{"compound": "Ta2Pb2BaO8", "space_group": "#160", "method": "DFT-HSE06", "ρ_calc [g/cc]": 7.679, "average nearest-neighbor distance [angstrom]": 1.971, "unit-cell parameter a [angstrom]": 6.079, "length of lattice vector c [angstrom]": 21.11, "mean bond length between the Ta site and its 4 nearest neighbours [angstrom]": 1.853}
{"compound": "VCrC", "space_group": "P-31m", "method": "DFT-r2SCAN", "ρ_calc [g/cc]": 6.231, "average nearest-neighbor distance [angstrom]": 1.977, "unit-cell parameter a [angstrom]": 4.911, "length of lattice vector c [angstrom]": 8.800, "mean bond length between the C site and its 6 nearest neighbours [angstrom]": 1.983}
{"compound": "MgZr3N4", "space_group": "Pm-3m", "method": "DFT-r2SCAN", "ρ_calc [g/cc]": 6.289, "average nearest-neighbor distance [angstrom]": 2.269, "unit-cell parameter a [angstrom]": 4.538, "mean bond length between the Zr site and its 6 nearest neighbours [angstrom]": 2.269}
{"compound": "bcc hafnium", "method": "DFT-r2SCAN", "ρ_calc [g/cc]": 13.37, "average nearest-neighbor distance [angstrom]": 3.065, "unit-cell parameter a [angstrom]": 3.539, "mean bond length between the Hf site and its 8 nearest neighbours [angstrom]": 3.065, "measured": "density 12.61 g/cm³ (bcc, 2273 K), a = 3.61 Å (β, bcc)"}
{"compound": "C6H6ClN", "space_group": "P21/m", "method": "r²SCAN+D3(BJ)", "ρ_calc [g/cc]": 1.424, "average nearest-neighbor distance [angstrom]": 1.188, "unit-cell parameter a [angstrom]": 6.069, "b-axis length [angstrom]": 6.371, "length of lattice vector c [angstrom]": 7.724, "β (conventional cell) [degrees]": 95.22}
{"compound": "Pt5Cr3", "space_group": "#123", "method": "DFT-r2SCAN", "ρ_calc [g/cc]": 15.87, "average nearest-neighbor distance [angstrom]": 2.661, "unit-cell parameter a [angstrom]": 2.828, "length of lattice vector c [angstrom]": 14.80, "mean bond length between the Cr site and its 12 nearest neighbours [angstrom]": 2.724}
{"compound": "MoRu4Al3", "space_group": "Cmmm", "system": "Cmmm order with 42% unlike pairs", "method": "DFT-r2SCAN", "ρ_calc [g/cc]": 8.831, "average nearest-neighbor distance [angstrom]": 2.592, "unit-cell parameter a [angstrom]": 6.015, "b-axis length [angstrom]": 12.06, "length of lattice vector c [angstrom]": 6.024}
{"compound": "Co2Fe3", "space_group": "#164", "method": "DFT-PBEsol", "ρ_calc [g/cc]": 7.743, "average nearest-neighbor distance [angstrom]": 2.323, "unit-cell parameter a [angstrom]": 3.858, "length of lattice vector c [angstrom]": 4.749, "mean bond length between the Co site and its 11 nearest neighbours [angstrom]": 2.462}
{"compound": "Ru2Co2Hf3Si5", "space_group": "#25", "method": "DFT-r2SCAN", "ρ_calc [g/cc]": 8.624, "average nearest-neighbor distance [angstrom]": 2.385, "unit-cell parameter a [angstrom]": 4.059, "b-axis length [angstrom]": 7.920, "length of lattice vector c [angstrom]": 5.965, "mean bond length between the Ru site and its 8 nearest neighbours [angstrom]": 2.603}
{"compound": "GaCoFeV", "space_group": "#216", "system": "under uniaxial strain of -0.8% in the [001] direction", "method": "DFT-PBEsol", "ρ_calc [g/cc]": 8.614, "average nearest-neighbor distance [angstrom]": 2.452, "distance from vanadium to the closest atom in its first coordination shell [angstrom]": 2.452, "distance from V to its farthest first-shell neighbor [angstrom]": 2.452, "average strain perpendicular to the loading direction [%]": 0.359}
{"compound": "4H-silicon", "method": "DFT-r2SCAN", "ρ_calc [g/cc]": 2.320, "average nearest-neighbor distance [angstrom]": 2.352, "unit-cell parameter a [angstrom]": 3.838, "length of lattice vector c [angstrom]": 12.61, "mean bond length between the Si site and its 4 nearest neighbours [angstrom]": 2.355, "measured": "a = 3.837, c = 12.586 Å (4-layer polytype, synchrotron X-ray diffraction); Si (diamond, Fd-3m): density 2328 kg/m³ (298 K)"}
{"compound": "Ni2WSi2", "space_group": "#139", "method": "DFT-r2SCAN", "ρ_calc [g/cc]": 9.693, "average nearest-neighbor distance [angstrom]": 2.325, "unit-cell parameter a [angstrom]": 3.451, "length of lattice vector c [angstrom]": 10.28, "mean bond length between the W site and its 16 nearest neighbours [angstrom]": 2.898}
{"compound": "CaCo2As2", "space_group": "I4/mmm", "method": "DFT-PBEsol", "ρ_calc [g/cc]": 6.480, "average nearest-neighbor distance [angstrom]": 2.460, "unit-cell parameter a [angstrom]": 3.954, "length of lattice vector c [angstrom]": 10.09, "mean bond length between the Ca site and its 16 nearest neighbours [angstrom]": 3.155, "measured": "c = 10.273 Å (ThCr2Si2-type collapsed tetragonal, x-ray diffraction)"}
{"compound": "AlIn2GaN4", "space_group": "#139", "method": "DFT-r2SCAN", "ρ_calc [g/cc]": 7.219, "average nearest-neighbor distance [angstrom]": 2.178, "unit-cell parameter a [angstrom]": 4.436, "length of lattice vector c [angstrom]": 8.938, "mean bond length between the Ga site and its 6 nearest neighbours [angstrom]": 2.266}
{"compound": "InSiO", "space_group": "#166", "method": "DFT-PBEsol", "ρ_calc [g/cc]": 5.516, "average nearest-neighbor distance [angstrom]": 2.246, "unit-cell parameter a [angstrom]": 3.715, "length of lattice vector c [angstrom]": 24.01, "mean bond length between the In site and its 4 nearest neighbours [angstrom]": 2.218}
{"compound": "ZnSrSSe", "space_group": "#160", "method": "DFT-PBEsol", "ρ_calc [g/cc]": 4.928, "average nearest-neighbor distance [angstrom]": 2.721, "unit-cell parameter a [angstrom]": 3.997, "length of lattice vector c [angstrom]": 19.29, "mean bond length between the Zn site and its 6 nearest neighbours [angstrom]": 2.666}